Calculated properties

LaO [No. 225], keeping the SmO lattice by PBEsol → elastic stiffness constant C<sub>44</sub> 45.53 GPa
Be<sub>2</sub>GaN<sub>2</sub>Cl [No. 187], keeping the Be<sub>2</sub>LuN<sub>2</sub>Cl lattice by PBE (remark: doubtful) → ⟨ε<sub>∞</sub>⟩ 6.676, n<sub>avg</sub> (long-wavelength limit, mean over directions) 2.584
Ga-jadeite (NaGaSi<sub>2</sub>O<sub>6</sub>) by PBE → cell volume per atom 11 Å³ per atom; vs expt.: volume 10.42 Å³/atom (235 K, diffraction)
Mg3ZnO4 [R-3m], -1% uniaxial strain along [11-20] by r2SCAN → strain energy 0.883 meV atom⁻¹, longitudinal stress in uniaxial tension (+) or compression (−) -3.044 GPa
Y [No. 225], external pressure of 6 GPa by PBE → DOS near E<sub>F</sub> (about ±0.2 eV) 1.338 states/eV per atom, enthalpy relative to hcp 9.790 meV atom⁻¹
Bi<sub>3</sub>SbTe<sub>6</sub> [No. 160], (0001)-plane biaxial strain: -3% by PET-MAD-S 1.6+D3(BJ) (machine-learned potential) → cell volume per atom 33 Å³ per atom
VGeGa [No. 43], keeping the VGeSi lattice by AM05 → calculated energy gap 0.0 eV
Pb<sub>3</sub>ZnSe<sub>4</sub> [No. 166] by PBEsol → cell volume per atom 26 Å³ per atom